First-principles data

Calculations on CuAu-ordered GaAlN2 (P-4m2) with DFT-HSE06 yield an atomic volume of 11 Å^3/atom.
With r2SCAN+rVV10, we obtain for LaSeBr (No. 14) an atomic volume of 32 Å^3/atom.
Calculations on KNaTiO3 (C2/c) with DFT-r2SCAN yield an atomic volume of 14 Å^3/atom.
With r2SCAN+rVV10, we obtain for GaYS3 (No. 40) an atomic volume of 25 Å^3/atom.
With DFT-r2SCAN, we obtain for Al2Fe3 (No. 43) an atomic volume of 13 Å^3/atom.
Calculations on Sr3N2 (strontium nitride) (No. 206) with DFT-r2SCAN yield an atomic volume of 23 Å^3/atom.
Calculations on Bi3Ba5O (No. 69) with DFT-r2SCAN yield an atomic volume of 39 Å^3/atom.
Calculations on NaZnGa (Imm2) with DFT-r2SCAN yield an atomic volume of 20 Å^3/atom.
With DFT-HSE06, we obtain for NaSr2LaTi4O12 (P-42m) an atomic volume of 12 Å^3/atom.
Calculations on wurtz-stannite MgCu2SiSe4 with HSE06+D3 yield an atomic volume of 21 Å^3/atom. In the lab, it shows a volume of 21.98 Å³/atom (293 K, diffraction).
With r2SCAN+rVV10, we obtain for wurtz-stannite CdAg2GeS4 an atomic volume of 23 Å^3/atom.
Calculations on Fe4RhSi (P4/mmm) with DFT-r2SCAN yield an atomic volume of 12 Å^3/atom.
Calculations on B2 NiMn with DFT-r2SCAN yield an atomic volume of 12 Å^3/atom. Measurements on it find a volume of 13.23 Å³/atom (diffraction).
Calculations on Mg2CdTe3 (Cc) with DFT-r2SCAN yield an atomic volume of 34 Å^3/atom.
Calculations on Au2CaS2 (No. 141) with DFT-HSE06 yield an atomic volume of 23 Å^3/atom.
With DFT-r2SCAN, we obtain for Y8As3S4 (C2/m) an atomic volume of 24 Å^3/atom.